[DFT-LDA] orthorhombic RuGa₂ in Fddd: length of lattice vector a = 4.674 angstrom, lattice parameter b = 8.074 angstrom, length of lattice vector c = 8.590 angstrom; vs experiment: a = 8.19, c = 8.712 Å (orthorhombic TiSi2 type, ceramic, powder XRD, on the paper's own axes)
[HSE06 hybrid DFT] monoclinic YCl₃ (yttrium(III) chloride) in C2/m: length of lattice vector a = 6.967 angstrom, lattice parameter b = 12.056 angstrom, length of lattice vector c = 7.122 angstrom, unit cell parameter beta = 108.27 degrees; vs experiment: a = 6.92, b = 11.94, c = 6.44 Å (diffraction, on the paper's own axes)
[DFT (PBE)] scheelite-type BaMoO4 in I41/a (remark: the highest of several in any direction): zone-center LO phonon frequency = 880 1/cm
[DFT (PBE)] gamma-Ag2WO4 in Fd-3m: V/N = 15.2 Å3/atom
[r2SCAN meta-GGA] C15 YFe₂: net spin moment = 1.23 μB/atom; vs experiment: saturation moment per atom = 1 μB (10 K, saturation magnetisation)
[PBE0] AlAs (aluminum arsenide): isotropic modulus of rigidity = 44.8 GPa, isotropic modulus of elasticity E = 112 GPa, ν (polycrystalline) = 0.254, c11 = 117 GPa, c12 = 55.8 GPa, c13 = 55.8 GPa; vs experiment: shear modulus = 44 GPa, Young's modulus = 116 GPa, Poisson's ratio = 0.26 (zincblende), C11 = 119.9 GPa (zincblende), C12 = 57 GPa
[DFT (PBE)] cubic BaSnO3 in Pm-3m: length of lattice vector a = 4.176 angstrom; vs experiment: a = 4.117 Å (cubic)
[BLYP] rock-salt nickel(II) oxide: enthalpy of formation = -0.73 eV/atom; vs experiment: formation enthalpy = -240.6 kJ/mol (298 K, composition NiO1.005)
[DFT-LDA] rock-salt VO in Fm-3m (remark: in its own antiferromagnetic order): net spin moment = 0.00 μB/atom
[r2SCANh] monoclinic Ti₃O₅(OH)₂ (trititanic acid) in C2/m, structure from r2SCAN with the rVV10 vdW correction: calculated bandgap energy = 4.44 eV; vs experiment: Ti3O5(OH)2 (layered trititanate, C2/m): band gap = 3.65 eV (nanostructure, UV-vis diffuse reflectance)
[HSE06+D3] tetragonal NaYTe₄O₁₀ in P4₂/nbc: length of lattice vector a = 8.849 angstrom, length of lattice vector c = 13.269 angstrom; vs experiment: a = 8.934, c = 13.485 Å (298 K, diffraction)
[PBE+D3] tetragonal Rh₂VSn in I4/mmm: V spin moment = 1.06 Bohr magnetons
[HSEsol] orthorhombic CdSb (cadmium antimonide) in Pbca: isotropic modulus of rigidity = 24.3 GPa, isotropic modulus of elasticity E = 62.9 GPa, ν (polycrystalline) = 0.294, c11 = 79.7 GPa, c12 = 36.8 GPa, c13 = 30.3 GPa
[r2SCAN+rVV10] A15 Cr3Ga in Pm-3n: atomisation energy per atom = 3.57 eV/atom
[r2SCAN meta-GGA] AlB2-type CrB2 in P6/mmm: Cr spin moment = 1.91 Bohr magnetons; vs experiment: ordered moment = 0.5 μB (hexagonal C32 (AlB2-type), single crystal, for Cr, neutron scattering)
[optB88-vdW] cubic Laves phase GdAl₂: V/N = 20.6 Å3/atom
[B3LYP] rock-salt lithium iodide (remark: of the electrons alone, at long wavelengths): refractive index n = 1.91, birefringence magnitude = 0.000; vs experiment: refractive index = 1.96 (NaCl type, single crystal, at 470 nm)
[CAM-B3LYP] monoclinic Ba₆BiB₃S₁₂ in P2₁/c, structure from r2SCAN with the rVV10 vdW correction: calculated smallest valence-to-conduction band separation at the same k-point = 6.28 eV
[DFT (PBE)] rock-salt SmS in Fm-3m, 4f electrons in the valence: Sm spin moment = 5.62 Bohr magnetons
[r2SCAN+rVV10] Sr3Cr2O8 in R-3m: net spin moment = 0.15 μB/atom; vs experiment: Sr3Cr2O8 (monoclinic, orbitally ordered, C2/c): saturation moment per atom = 0.1515 μB (single crystal, in a saturating field, 1.5 K, pulsed high-field magnetisation)
[BLYP] FeB-type LaSi in Pnma: V/N = 27.1 Å3/atom; vs experiment: volume = 25.16 Å³/atom (diffraction)
[r2SCAN meta-GGA] CrSi in P213: enthalpy of formation = -0.17 eV/atom; vs experiment: formation enthalpy = -53.3 kJ/mol (298 K, Knudsen effusion mass spectrometry)
[HSE06 hybrid DFT] rutile NiF2 in P42/mnm: length of lattice vector a = 4.678 angstrom, length of lattice vector c = 3.083 angstrom; vs experiment: a = 4.651, c = 3.084 Å (tetragonal)
[PBEsol, Reuss's bound at 300 K, on the crystal relaxed again in that] orthorhombic PbAlO(BO₃) in Pnma: bulk modulus K = 64 GPa
[revPBE] titanium silicocarbide MAX phase: length of lattice vector a = 3.087 angstrom, length of lattice vector c = 17.809 angstrom; vs experiment: a = 3.07, c = 17.67 Å
[RPA] hexagonal tungsten carbide, structure from r2SCAN relaxation: atomisation energy per atom = 7.99 eV/atom; vs experiment: cohesive energy = 376 kcal/mol
[PBE0] cyanospinel potassium zinc cyanide: c33 = 25.2 GPa, c44 = 4.0 GPa, c66 = 4.0 GPa
[DFT (PBE)] orthorhombic HgCdSBr in Cmmm: enthalpy of formation = -0.28 eV/atom
[optB86b-vdW] cubic BAs in F-43m: enthalpy of formation = -0.05 eV/atom
[BEEF-vdW] spherocobaltite (cobalt(II) carbonate): c33 = 130 GPa, c44 = 40.1 GPa, c66 = 57.8 GPa
[revPBE] SrGa2S4 in Fddd: ion-clamped dielectric constant = 5.01
[optB88-vdW] cubic Fe₃Al (triiron aluminide) in Fm3̄m: enthalpy of formation = -0.19 eV/atom; vs experiment: formation enthalpy = -78 kJ/mol, or -0.202 eV/atom (assessed experimental data)